Task: estimate the PET-OMat-S (machine-learned potential) result for Zr3HfO8 (No. 115) (uniaxial strain ∥ [110]: +1.6%).
Answer: cell volume per atom 11.6 Å3/atom

Task: estimate the PBE+D3(BJ) result for WTaS2Se2 (No. 156) (at p = 1.5 GPa).
Answer: near-Fermi-level density of states (DOS, window half-width ≈ 0.2 eV) 0.430 states/eV per atom

Q: What does DFT (PBEsol) give for CoTi (No. 221) (-1.5% equibiaxial strain in (001))?
A: The cell volume per atom is 12.6 Å3/atom.

Q: What does r2SCAN meta-GGA give for K2TeBrF6 (No. 225) (at p = 4 GPa)?
A: The near-Fermi-level density of states (DOS, window half-width ≈ 0.2 eV) is 0.315 states/eV per atom.

Q: What does r2SCAN+rVV10 give for Sn4SiC3 (No. 25)?
A: The near-Fermi-level density of states (DOS, window half-width ≈ 0.2 eV) is 0.346 states/eV per atom.

Q: What does DFT (PBEsol) give for CuAlNBr (I212121)?
A: The lattice constant a is 4.837 angstrom, the cell parameter along the b axis is 4.894 angstrom, the c is 10.96 angstrom, the density ρ is 4.723 g/cm³, the mean nearest-neighbor separation is 2.017 angstrom and the shortest center-to-vertex distance in the N coordination polyhedron is 1.830 angstrom.

Task: estimate the DFT (PBEsol) result for NiCu2 (Fm-3m) (on the lattice of NiPt2) (remark: without LO-TO splitting).
Answer: highest-frequency Γ mode without LO–TO splitting 200 cm-1

Q: What does DFT-LDA give for W3MoO12 (P4/mmm) (at 3 GPa)?
A: The relative change in volume ΔV/V0 is -1.149 %.

Q: What does DFT (PBEsol) give for TiZrO4 (No. 65) (-0.8% equibiaxial strain in (100))?
A: The lattice constant a is 6.667 angstrom, the cell parameter along the b axis is 6.653 angstrom, the c is 3.083 angstrom, the density ρ is 4.933 g/cm³, the mean nearest-neighbor separation is 1.982 angstrom and the shortest center-to-vertex distance in the Ti coordination polyhedron is 1.956 angstrom.
Experiment gives unstrained TiZrO4 (orthorhombic, Pbcn) a density of 5.15 g/cm³ (theoretical density from unit cell).

Task: estimate the PET-MAD-S 1.6 (machine-learned potential) result for Cu4LiPAs2 (No. 123).
Answer: lowest zone-centre optic mode frequency (negative when imaginary) -93.17 cm-1

Task: estimate the DFT (PBEsol) result for NiPtGe2 (No. 31) (uniaxial strain ∥ [010]: -3%).
Answer: lattice constant a 3.666 angstrom, cell parameter along the b axis 5.330 angstrom, c 5.999 angstrom, density ρ 11.30 g/cm³, mean nearest-neighbor separation 2.418 angstrom and shortest center-to-vertex distance in the Pt coordination polyhedron 2.400 angstrom

Q: What does SevenNet-0+D3(BJ) (machine-learned potential) give for ZnP2O6 (No. 15)?
A: The cell volume per atom is 11.5 Å3/atom.
As measured, it has a volume of 11.31 Å³/atom (diffraction).

Task: estimate the DFT (PBE) result for Sr2TiNbO6 (P4/mmm) (at 2 GPa).
Answer: relative change in volume ΔV/V0 -1.135 %

Q: What does DFT (PBEsol) give for CoCrO4 (Pnma)?
A: The highest spin moment of any atom is 0.590 μ_B.

Task: estimate the revTPSS result for CdZnTe2 (P-4m2) (-2% biaxial strain in the (001) plane).
Answer: directionally averaged hole effective mass (harmonic mean) 0.191 mₑ, energy relative to the unstrained structure 5.398 meV/atom and mean in-plane stress (negative in compression) -1.007 GPa

Task: estimate the SevenNet-0+D3(BJ) (machine-learned potential) result for Mg2ZnCl6 (C2/m) (+2% biaxial strain in the (100) plane, other dimensions held).
Answer: energy relative to the unstrained structure 2.691 meV/atom and mean in-plane stress (negative in compression) 0.907 GPa

Q: What does DFT (PBE) give for B6N5P (Cm) (+1.2% biaxial strain in the (001) plane)?
A: The calculated band-gap energy is 1.64 eV.

Task: estimate the DFT (PBEsol) result for ZnCdSe2 (No. 156) (+3% shear deformation between [1-100] and [0001]).
Answer: mean nearest-neighbor separation 2.492 angstrom, shortest center-to-vertex distance in the Zn coordination polyhedron 2.441 angstrom and first-shell Zn bond distance (max.) 2.498 angstrom

Task: estimate the DFT (PBEsol) result for GeSi7 (Cm) (at 2 GPa).
Answer: lowest zone-centre optic mode frequency (negative when imaginary) 86.25 cm-1

Task: estimate the PBE0@PBE result for zinc-blende SiGe (+1.6% biaxial strain parallel to (110), zero out-of-plane strain).
Answer: calculated band-gap energy 1.62 eV
Experimentally, Si0.5Ge0.5 (alloy, amorphous) has an optical gap of 1.45 eV (film, hydrogenated a-Si,Ge:H, about 50 at.% Ge, glow discharge, Tauc plot).

Task: estimate the DFT (PBEsol) result for Ga2S2Te (No. 109) (at p = 1 GPa).
Answer: relative change in volume ΔV/V0 -3.377 %

Q: What does DFT (PBEsol) give for D022 Al3Nb (No. 139)?
A: The near-Fermi-level density of states (DOS, window half-width ≈ 0.2 eV) is 0.133 states/eV per atom.

Task: estimate the PET-OMat-S+D3(BJ) (machine-learned potential) result for CdCl2 (No. 166) (uniaxial strain ∥ [1-100]: -1.5%) (remark: without LO-TO splitting).
Answer: highest-frequency Γ mode without LO–TO splitting 223 cm-1

Task: estimate the r2SCAN meta-GGA result for γ-CuTi-type AgZr.
Answer: formation enthalpy -0.13 eV atom⁻¹

Task: estimate the r2SCAN meta-GGA result for Pt3CoSi4 (No. 6).
Answer: shortest center-to-vertex distance in the Co coordination polyhedron 2.310 angstrom and first-shell Co bond distance (max.) 2.888 angstrom

Q: What does vdW-DF give for AuMn (No. 221) (uniaxial strain ∥ [001]: +1%)?
A: The magnetization M is 0.00 μB/atom.

Task: estimate the DFT (PBEsol) result for a two-dimensional (2D) nanosheet of Sn2SO (biaxially strained in plane by -2%).
Answer: energy relative to the unstrained structure 4.804 meV/atom and mean in-plane 2D stress (positive = tensile) -0.912 N/m

Task: estimate the DFT (PBEsol) result for GaVS4 (Cmcm) (-0.8% biaxial strain in the (001) plane).
Answer: calculated band-gap energy 0.34 eV

Task: estimate the PET-OMat-S (machine-learned potential) result for Cd5MgS6 (Cm).
Answer: cell volume per atom 25.6 Å3/atom

Task: estimate the DFT (PBE) result for LiDy2Co2 (P4/mbm) (remark: 4f levels left out).
Answer: calculated Eg sampled on the k-grid (possibly larger than the full-zone gap, set to 0 when less than 0.1 eV) 0.00 eV

Q: What does WC give for Ba2SrHf3O9 (Cmmm) (at 20 GPa)?
A: The cell volume per atom is 13.0 Å3/atom.

Task: estimate the LDA+U result for GeMnO3 (No. 148).
Answer: calculated band-gap energy 0.38 eV